- Hg$_{2}$Zn$_{3}$SSe$_{4}$ (R3m, No. 160): r2SCAN (remark: without LO-TO splitting) maximum zone-center phonon frequency (no LO-TO splitting) 311 1/cm
- Cs$_{2}$Cu$_{2}$Cl$_{2}$IBr (Amm2, No. 38), uniaxial [001] strain of +1.5%: PBEsol (remark: without LO-TO splitting) maximum zone-center phonon frequency (no LO-TO splitting) 253 1/cm
- LuSbCl$_{6}$ (C2, No. 5): PBEsol+D3(BJ) (remark: without LO-TO splitting) maximum zone-center phonon frequency (no LO-TO splitting) 269 1/cm
- Ba2Rh2Si3Ge3 (C2), -0.75% uniaxial strain along [001]: PET-OMAD-S (machine-learned potential) (remark: without LO-TO splitting) maximum zone-center phonon frequency (no LO-TO splitting) 344 1/cm
- PdAuSn4 (P4/mmm): HSE06 (remark: without LO-TO splitting) maximum zone-center phonon frequency (no LO-TO splitting) 159 1/cm
- Zn$_{2}$Cd$_{4}$SeTe$_{5}$ (P3m1, No. 156): r2SCAN (remark: without LO-TO splitting) maximum zone-center phonon frequency (no LO-TO splitting) 215 1/cm
- ZrGaTl2 (I4/mmm): PBEsol (remark: without LO-TO splitting) maximum zone-center phonon frequency (no LO-TO splitting) 166 1/cm
- Ta$_{4}$Mo (R-3m, No. 166): HSE03 (remark: without LO-TO splitting) maximum zone-center phonon frequency (no LO-TO splitting) 217 1/cm
- Al$_{2}$InGa$_{2}$As$_{5}$ (Cm, No. 8), biaxial ε$_{∥}$ = -2.4%, (010) plane: HSE06 (remark: without LO-TO splitting) maximum zone-center phonon frequency (no LO-TO splitting) 380 1/cm
- NbCu2 (P6/mmm), at 12 GPa: r2SCAN (remark: without LO-TO splitting) maximum zone-center phonon frequency (no LO-TO splitting) 276 1/cm
- SrNiAuZn (R3m, No. 160): BLYP (remark: without LO-TO splitting) maximum zone-center phonon frequency (no LO-TO splitting) 195 1/cm
- Sr$_{4}$ZnIn (P4/mmm, No. 123): PBEsol (remark: without LO-TO splitting) maximum zone-center phonon frequency (no LO-TO splitting) 112 1/cm
- WPd$_{3}$Cu$_{2}$ (P4/mmm, No. 123): EAM (force field) (remark: doubtful: it relaxed to a cell whose proportions differ from the given one's by over 8%; without LO-TO splitting) maximum zone-center phonon frequency (no LO-TO splitting) 223 1/cm
- CsCl-type CoSi (Pm-3m, No. 221), under +2.25% shear between [001] and [110]: PBEsol (remark: without LO-TO splitting) maximum zone-center phonon frequency (no LO-TO splitting) 304 1/cm [experiment: unstrained CoSi (B20 cubic, P213): highest zone-centre phonon 423.4 cm⁻¹ (single crystal, 40 K, inelastic neutron scattering)]
- HfS (I4$_{1}$md, No. 109): PBEsol (remark: without LO-TO splitting) maximum zone-center phonon frequency (no LO-TO splitting) 362 1/cm
- ordered Hf$_{0.5}$Ti$_{0.5}$Zn (P4mm, No. 99): r2SCAN (remark: without LO-TO splitting) maximum zone-center phonon frequency (no LO-TO splitting) 244 1/cm
- TlPSSe2 (Immm), on the lattice of CsPSSe2: HSE06 (remark: without LO-TO splitting) maximum zone-center phonon frequency (no LO-TO splitting) 527 1/cm
- ReO3-type WO$_{3}$, under +2.25% shear between [001] and [110]: PBEsol (remark: without LO-TO splitting) maximum zone-center phonon frequency (no LO-TO splitting) 598 1/cm
- Cd4SSeTe2 (R3m, rhombohedral): r2SCAN (remark: without LO-TO splitting) maximum zone-center phonon frequency (no LO-TO splitting) 267 1/cm
- ordered CdS$_{0.25}$Se$_{0.75}$ (R3m, No. 160): PBEsol (remark: without LO-TO splitting) maximum zone-center phonon frequency (no LO-TO splitting) 272 1/cm
- Ba$_{3}$Hg$_{2}$Cd$_{2}$As$_{4}$ (P-3m1, No. 164): MACE-MPA-0 (machine-learned potential) (remark: without LO-TO splitting) maximum zone-center phonon frequency (no LO-TO splitting) 150 1/cm
- CdIn$_{2}$GeSbAs$_{3}$ (Cm, No. 8): PBEsol (remark: without LO-TO splitting) maximum zone-center phonon frequency (no LO-TO splitting) 248 1/cm
- Zr2Se (P63/mmc), +0.5% biaxial strain in the (11-20) plane: PET-MAD-S 1.6 (machine-learned potential) (remark: without LO-TO splitting) maximum zone-center phonon frequency (no LO-TO splitting) 226 1/cm
- In$_{2}$AlP$_{2}$Sb (Cm, No. 8): PBEsol (remark: without LO-TO splitting) maximum zone-center phonon frequency (no LO-TO splitting) 412 1/cm
- Ti$_{2}$NbCu (Fm-3m, No. 225): PBEsol (remark: without LO-TO splitting) maximum zone-center phonon frequency (no LO-TO splitting) 238 1/cm
- Co$_{4}$Ga$_{3}$Ge (P4/mmm, No. 123), uniaxial [110] strain of +1%: PET-OMat-S (machine-learned potential) (remark: without LO-TO splitting) maximum zone-center phonon frequency (no LO-TO splitting) 234 1/cm
- Ti$_{2}$ZrVGe$_{2}$ (P-4m2, No. 115), biaxial ε$_{∥}$ = -1.5%, (001) plane: HSE06 (remark: without LO-TO splitting) maximum zone-center phonon frequency (no LO-TO splitting) 359 1/cm
- AcScTeO$_{6}$ (P312, No. 149), uniaxial [0001] strain of -1%: r2SCAN (remark: without LO-TO splitting) maximum zone-center phonon frequency (no LO-TO splitting) 702 1/cm
- TeP2O6F2 (P-3), +1% biaxial strain in the (0001) plane: rVV10 (remark: without LO-TO splitting) maximum zone-center phonon frequency (no LO-TO splitting) 999 1/cm
- SrScSb (P4/nmm): PBEsol (remark: without LO-TO splitting) maximum zone-center phonon frequency (no LO-TO splitting) 228 1/cm
- SrZn4S5 (C2/m): PBEsol (remark: without LO-TO splitting) maximum zone-center phonon frequency (no LO-TO splitting) 328 1/cm
- KRb3Ag4Se4 (I4mm), +5.4% shear strain between [001] and [110]: MACE-MPA-0 (machine-learned potential) (remark: without LO-TO splitting) maximum zone-center phonon frequency (no LO-TO splitting) 130 1/cm